{"formula": "Sc2InAl2N5", "sg": "Imm2", "case": "Imm2 order with 37% unlike pairs", "xc": "r²SCAN", "volume per atom [Å³/atom]": 10.5}
{"formula": "SnGeSb4Te8", "case": "two-dimensional (2D) nanosheet, +0.8% uniaxial strain in its plane, at right angles to a shortest lattice vector", "xc": "PET-OMat-S (machine-learned potential)", "E(ε) − E(0) [meV/atom]": 0.235, "uniaxial stress (tension positive) [N/m]": 0.393}
{"formula": "Hf2Zr3O10", "sg": "C2/m", "case": "+4.5% shear strain between [001] and [010]", "xc": "r²SCAN", "remark": "doubtful", "hole effective mass (harmonic mean over directions) [m_e]": 0.713}
{"formula": "MgNb2O6", "sg": "P2/c", "xc": "r²SCAN", "remark": "doubtful: it includes the strain energy of another functional's geometry", "E_f [eV/atom]": -2.81, "lab value": "MgNb2O6 (Pbcn): formation enthalpy -2576 kJ/mol (powder, DSC heat of reaction of MgO with Nb2O5)"}
{"formula": "PtPd2GaAl2", "sg": "Cmmm", "xc": "PBE", "volume per atom [Å³/atom]": 14.8}
{"formula": "CdF2", "case": "two-dimensional (2D) nanosheet", "xc": "HSE06@PBE", "calculated band-gap energy [eV]": 5.88}
{"formula": "LaPt4In", "sg": "F-43m", "case": "-1% biaxial strain in the (001) plane", "xc": "PBEsol", "volume per atom [Å³/atom]": 18.4}
{"formula": "SnGe3HfSiN8", "sg": "Pm", "case": "+0.75% uniaxial strain along [100]", "xc": "PBE", "E(ε) − E(0) [meV/atom]": 0.258, "longitudinal stress in uniaxial tension (+) or compression (−) [GPa]": 0.828}
{"formula": "cubic Mg2Ge", "xc": "PBE+rVV10L", "remark": "without LO-TO splitting", "highest optical phonon frequency at Γ [1/cm]": 249}
{"formula": "CsCo2F5", "sg": "Imma", "xc": "r²SCAN", "largest on-site spin moment [μ_B]": 2.750}
{"formula": "y-Y2Si2O7", "xc": "HSE06@PBE", "calculated band-gap energy [eV]": 7.07}
{"formula": "Cd3Hg2Te5", "sg": "R3m", "case": "+2% biaxial strain in the (100) plane", "xc": "Stillinger-Weber (force field)", "E(ε) − E(0) [meV/atom]": 6.115, "mean in-plane stress σ∥ (positive = tensile) [GPa]": 1.416}
{"formula": "CdO", "sg": "Fm-3m", "xc": "PBEsol", "volume per atom [Å³/atom]": 13.0, "lab value": "volume 12.94 Å³/atom (diffraction)"}
{"formula": "Sr3WO6", "sg": "R-3", "xc": "HSE03", "calculated minimum direct band gap [eV]": 4.287}
{"formula": "Co2RuAl", "sg": "Fm-3m", "case": "on the lattice of Co2FeAl", "xc": "PBE", "magnetic moment per atom [μ_B/atom]": 1.00}
{"formula": "wurtzite BeO", "xc": "r²SCAN", "volume per atom [Å³/atom]": 6.9, "lab value": "volume 6.90 Å³/atom (diffraction)"}
{"formula": "Sr2Ti2O3Se3", "sg": "Cmmm", "case": "at 4.5 GPa", "xc": "PBE", "volume per atom [Å³/atom]": 17.9}
{"formula": "TiZrO4", "sg": "Cmmm", "xc": "WC", "calculated band-gap energy [eV]": 2.13, "lab value": "TiZrO4 (alloy, Pbcn): band gap 3.65 eV (diffuse reflectance at room temperature)"}
{"formula": "CuCoPtNi", "sg": "Pmmm", "xc": "PBEsol", "magnetic moment per atom [μ_B/atom]": 0.66}
{"formula": "InVP2I2", "sg": "P-6m2", "case": "+0.5% biaxial strain in the (0001) plane", "xc": "MS2", "density of states within about 0.2 eV of the Fermi energy [states/eV per atom]": 0.396}
{"formula": "Ge4SSe3", "sg": "Pm", "case": "-1.6% biaxial strain in the (001) plane", "xc": "rev-vdW-DF2", "E(ε) − E(0) [meV/atom]": 4.113, "mean in-plane stress σ∥ (positive = tensile) [GPa]": -1.770}
{"formula": "HfNb3O8", "sg": "Immm", "xc": "MACE-MPA-0 (machine-learned potential)", "Hill shear modulus [GPa]": 75.32, "Young's modulus (Voigt–Reuss–Hill average) [GPa]": 203.2, "isotropic Poisson ratio (VRH)": 0.349, "longitudinal sound velocity vl (polycrystalline) [km/s]": 7.054, "isotropic aggregate VS [km/s]": 3.397, "elastic-constant Debye temperature TD [K]": 491.1}
{"formula": "Cd4Hg2SeSTe4", "sg": "C2", "xc": "r²SCAN", "E_f [eV/atom]": -0.46}
{"formula": "Cd4SeTe3", "sg": "Cm", "case": "+2.4% biaxial strain in the (100) plane, other dimensions held", "xc": "r²SCAN", "mean nearest-neighbor separation [Å]": 2.794, "minimum first-shell distance around Te [Å]": 2.846, "longest Te bond length in the first coordination shell [Å]": 2.907}